First-principles data

| Formula | Space group | System | Functional | Remark | V/N [Å³ per atom] | measured |
|---|---|---|---|---|---|---|
| Pb4SnTe5 | R-3m | - | r2SCAN+rVV10 | - | 34 | - |
| Au2Al2SSe3 | No. 5 | - | DFT (PBEsol) | - | 22 | - |
| TaMo4 | No. 139 | - | DFT (PBEsol) | doubtful: it relaxed to a cell whose proportions differ from the given one's by over 8% | 16 | - |
| Mg2SSe | No. 115 | -1.2% uniaxial strain along [001] | DFT-LDA | - | 24 | - |
| TaNbZn2 | No. 123 | - | DFT (r2SCAN) | - | 16 | - |
| In3BN2P2 | No. 115 | - | r2SCAN+SOC | - | 17 | - |
| CrCu3Te4 | No. 215 | - | DFT (PBEsol) | - | 24 | - |
| KBe2BO3F2 | No. 155 | - | DFT (PBEsol) | - | 12 | volume = 11.78 Å³/atom (diffraction) |